Simulation summary

| compound | space group | system | theory | remark | result | experiment |
|---|---|---|---|---|---|---|
| hexagonal WSiC2 | #186 | uniaxially strained by -1.5% along [0001] | MACE-MPA-0 (machine-learned potential) | - | E_strained − E_unstrained 1.281 meV per atom; axial stress under uniaxial loading (tensile positive) -2.248 GPa | - |
| monoclinic ordered Hg0.5Zn0.5S | #8 | - | PET-OMAD-S (machine-learned potential) | - | cell volume per atom 22.1 A^3/atom | - |
| SrFe2As2 | I4/mmm | - | rSCAN | doubtful: it includes the strain energy of another functional's geometry | formation enthalpy -0.40 eV/atom | - |
| antiperovskite Co3InN | - | uniaxially strained by -1% along [111] | DFT-PBE | - | cell volume per atom 11.4 A^3/atom | - |
| monoclinic ordered Hf0.75Ti0.25Se2 | #12 | - | optB88-vdW | - | formation enthalpy -1.39 eV/atom | - |
| PdBi | P63/mmc | - | DFT (LDA) | - | cell volume per atom 21.6 A^3/atom | volume 22.04 Å³/atom (diffraction) |
| tetragonal Y3AlN4 | #139 | 50% unlike-species pairs, Immm ordering | PET-MAD-S 1.6 (machine-learned potential) | - | cell volume per atom 13.7 A^3/atom | - |
| monoclinic Li2HfWO6 | #5 | uniaxially strained by +1.6% along [001] | DFT-PBE | - | cell volume per atom 12.8 A^3/atom | - |
| cubic LiSnBi | #216 | - | vdW-DF-cx | - | formation enthalpy -0.09 eV/atom | - |
| cubic Hf6GaPb | #200 | - | MACE-MPA-0 (machine-learned potential) | - | cell volume per atom 21.3 A^3/atom | - |
| SiSn | Pmma | -2.4% biaxial strain in the (001) plane | optB86b-vdW | - | E_strained − E_unstrained 10.15 meV per atom; average of the two in-plane principal stresses (tension taken as positive) -2.566 GPa | - |
| Nb4CN3 | P3m1 | P3m1 order with 25% unlike pairs | r²SCAN+D3(BJ)-ATM | - | density of electronic states g(E) within roughly 0.4 eV on either side of the Fermi level 0.388 states/eV per atom; energy relative to the ordered P-6m2 structure -32.53 meV per atom | - |
| Ti2MoCN2 | P3m1 | - | PET-OMAD-S (machine-learned potential) | - | cell volume per atom 9.6 A^3/atom | - |
| Al2AsSb | R3m | -1% uniaxial strain along [11-20] | DFT-r2SCAN | - | cell volume per atom 26.0 A^3/atom | - |
| cubic RuMnCoSi | #216 | - | MACE-MPA-0 (machine-learned potential) | - | aggregate compressional wave velocity V_P 6.492 km s⁻¹; polycrystalline transverse sound velocity 3.538 km s⁻¹; θ_D from the mean sound velocity 510.3 K | - |
| hexagonal nickel(II) telluride | #194 | same cell size and shape as PdTe | DFT-PBEsol | without LO-TO splitting | highest phonon wavenumber at q = 0 (without LO–TO splitting) 108 1/cm | - |
| tetragonal Li2PbSb2O7 | #139 | - | MACE-MPA-0 (machine-learned potential) | - | cell volume per atom 12.4 A^3/atom | - |
| Ba2PbHf3O9 | P4/mmm | - | SevenNet-0 (machine-learned potential) | - | G_Hill 90.66 GPa; VRH Young's modulus 229.7 GPa; stiffness matrix element C11 306.9 GPa; stiffness matrix element C12 94.63 GPa; stiffness matrix element C13 91.77 GPa; stiffness matrix element C33 306.7 GPa | - |
| trigonal lanthanum yttrium oxide | #156 | - | GW (G₀W₀@PBE) | - | calculated electronic band gap 5.91 eV | - |
| rhombohedral Na2NbBiO6 | #146 | - | DFT (LDA) | - | calculated electronic band gap 1.45 eV | - |
| rhombohedral ordered Sn0.2Si0.8C | #160 | - | DFT-PBE | - | hole effective mass m_h* harmonically averaged over directions 0.593 m_e | - |
| monoclinic Zn2HfSnO6 | #14 | biaxially strained by +3% in the (010) plane | MACE-MPA-0 (machine-learned potential) | - | E_strained − E_unstrained 19.05 meV per atom; average of the two in-plane principal stresses (tension taken as positive) 8.524 GPa | - |
| trigonal CdHgZn2S4 | #156 | +2% (10-10) biaxial strain, out-of-plane dimension fixed | Stillinger-Weber (force field) | - | wavenumber of the lowest-lying optical phonon at the Brillouin zone centre (negative if imaginary) 33.52 1/cm | - |
| monoclinic Y2ScInN4 | #8 | - | DFT-r2SCAN | - | unit-cell parameter a 11.09 Å; length of lattice vector b 3.362 Å; length of lattice vector c 5.815 Å; mass density 6.108 g/cc; mean nearest-neighbour distance 2.312 Å; lattice angle β of the conventional cell 99.31 ° | - |
| SbI3Cl8 | P-1 | -0.5% uniaxial strain along [100] | PBE+D3(BJ) | doubtful | mean high-frequency relative permittivity 4.569; orientationally averaged refractive index in the long-wavelength limit 2.138 | - |
| rock-salt scandium monosulfide | #225 | - | DFT-r2SCAN | - | bulk modulus B_0 107 GPa | - |
| tetragonal ordered Sn0.1Si0.9 | #119 | uniaxially strained by +0.5% along [001] | DFT-PBE | - | calculated direct band gap 0.285 eV | - |
| layered antiperovskite Na4OI2 | - | - | DFT-PBEsol | - | unit-cell parameter a 4.634 Å; length of lattice vector c 15.88 Å; mass density 3.525 g/cc; mean nearest-neighbour distance 2.560 Å | a = 4.655, c = 15.94 Å (diffraction) |
| trigonal InAl4GaN6 | #156 | - | DFT-PBEsol | - | cell volume per atom 11.4 A^3/atom | - |
| hexagonal InCuSc2O4 | #187 | - | DFT-r2SCAN | - | stiffness matrix element C44 30.22 GPa; ν_H 0.315; aggregate compressional wave velocity V_P 6.508 km s⁻¹; polycrystalline transverse sound velocity 3.385 km s⁻¹; θ_D from the mean sound velocity 473.6 K | - |
| NaScSe2O6 | Pnma | +4.5% shear strain between [010] and [100] | DFT-r2SCAN | - | mean nearest-neighbour distance 1.811 Å; shortest center-to-vertex distance in the Se coordination polyhedron 1.697 Å; distance from Se to its farthest first-shell neighbor 1.720 Å | - |
| α-bismuth ferrite | - | under 5 GPa | LDA+U | - | maximum spin magnetic moment on a single atom 4.217 Bohr magnetons | BiFeO3 (R3c) at ambient pressure: ordered moment 3.75 μB (for Fe) |